Computed values

Experiment gives HgTe (phase not stated) a band gap of 0.0 eV (zero-gap material).
Q: What does GW (G0W0@PBEsol) give for HgTe (mercury telluride) (No. 154)?
A: The calculated bandgap is 1.1 eV.

Task: estimate the PBE result for an ultrathin sheet of Sb2TaNbSe8.
Answer: calculated bandgap 0.0 eV

Q: What does r2SCAN give for Cd2HgZnSe4 (No. 156)?
A: The calculated bandgap is 0.5 eV.

Q: What does r2SCAN+rVV10 give for Sn4SiC3 (No. 25) (1 GPa)?
A: The calculated bandgap is 0.0 eV.

Q: What does HSE06@PBE give for InGaAl2N4 (No. 111) (uniaxial strain ∥ [100]: +1%)?
A: The calculated bandgap is 2.9 eV.

Q: What does HSE06 give for 1T-VTe2 (P-3m1)?
A: The calculated bandgap is 0.0 eV.

Q: What does LDA give for Zr5C2N3 (No. 12)?
A: The calculated bandgap is 0.0 eV.

Task: estimate the PBEsol result for TaAs (tantalum arsenide) (No. 109) ((001) plane strained biaxially by +1.6%, remaining dimensions unchanged).
Answer: calculated bandgap 0.0 eV

Q: What does r2SCAN+D3(BJ) give for ScB5N6 (No. 156) (fixed AlB5N6 cell)?
A: The calculated bandgap is 0.0 eV.

Task: estimate the HSE06 result for Mg2CdZnO4 (No. 156) (P3m1-type order, 40% pairs of dissimilar atoms).
Answer: calculated bandgap 2.4 eV

Q: What does PBEsol give for CsScF4 (No. 119) (fixed CsGaF4 cell) (remark: doubtful)?
A: The calculated bandgap is 6.8 eV.

Task: estimate the PBE result for TaNbAsP (No. 8) (biaxially strained by -1.5% in the (010) plane).
Answer: calculated bandgap 0.0 eV

Q: What does PBE give for LiCaSb (No. 129) ((001) plane strained biaxially by +3%, remaining dimensions unchanged)?
A: The calculated bandgap is 0.9 eV.

Q: What does HSE06 give for Sc2YAlO6 (P-6m2) (at 16 GPa)?
A: The calculated bandgap is 5.3 eV.

Q: What does PBE+rVV10L give for ZrTaSi2 (No. 26)?
A: The calculated bandgap is 0.0 eV.

As measured, GaTe0.5Se0.5 (alloy, monoclinic, C2/m) has a band gap of 1.8 eV (nanostructure, photoluminescence).
Task: estimate the r2SCAN+D4 result for Ga2TeSe (No. 164) (uniaxial strain ∥ [0001]: -2.4%).
Answer: calculated bandgap 0.8 eV

Task: estimate the HSE06 result for LiHgP (F-43m).
Answer: calculated bandgap 0.0 eV

Q: What does LDA give for GaBP2 (No. 160)?
A: The calculated bandgap is 0.4 eV.

Q: What does PBE give for CeNiSn (Pnma)?
A: The calculated bandgap is 0.0 eV.

In experiments on Ag (Fm-3m), the band gap is 0 eV (a metal, no gap).
Task: estimate the MS2 result for Ag (silver) (No. 12).
Answer: calculated bandgap 0.0 eV

Experiment gives Co2GeO4 (Fd-3m) a band gap of 3.16 eV (diffuse reflectance).
Q: What does WC give for Co2GeO4 (Fd-3m)?
A: The calculated bandgap is 0.0 eV.

Task: estimate the r2SCAN result for BiAlS3 (R3c).
Answer: calculated bandgap 1.7 eV

Task: estimate the HSE06 result for YScInAlO6 (No. 146) (uniaxial strain ∥ [1-100]: +3%).
Answer: calculated bandgap 5.1 eV

Task: estimate the r2SCAN+rVV10 result for TaSnPt2S8 (No. 10).
Answer: calculated bandgap 0.0 eV

Q: What does PBEsol give for Ni3Sn2Sb2 (No. 12) (biaxially strained by -1% in the (100) plane)?
A: The calculated bandgap is 0.0 eV.

Q: What does PBE give for K3NaLi4S4 (No. 215) (fixed NaAg3Li4S4 cell)?
A: The calculated bandgap is 3.8 eV.

Q: What does LDA+SOC give for YPdZnAl (No. 216)?
A: The calculated bandgap is 0.0 eV.

Task: estimate the PBE result for an ultrathin sheet of VNbS4 (ε = +2% along the shortest lattice translation, zero transverse strain).
Answer: calculated bandgap 0.0 eV

Task: estimate the PBE result for CoFe2O4 (cobalt ferrite) (No. 227) (biaxially strained by -2% in the (001) plane).
Answer: calculated bandgap 0.0 eV

Q: What does PBEsol give for CdPb3Te4 (Pm-3m) (+2.4% biaxial strain in the (001) plane, other dimensions held)?
A: The calculated bandgap is 0.0 eV.

Measurements on Cs2SnCl6 (Fm-3m) find a band gap of 3.9 eV (vacancy-ordered double perovskite).
Task: estimate the PBEsol+D3(BJ) result for vacancy-ordered double perovskite cesium hexachlorostannate.
Answer: calculated bandgap 2.6 eV

Task: estimate the PBEsol result for TaWMoN3 (No. 38).
Answer: calculated bandgap 0.0 eV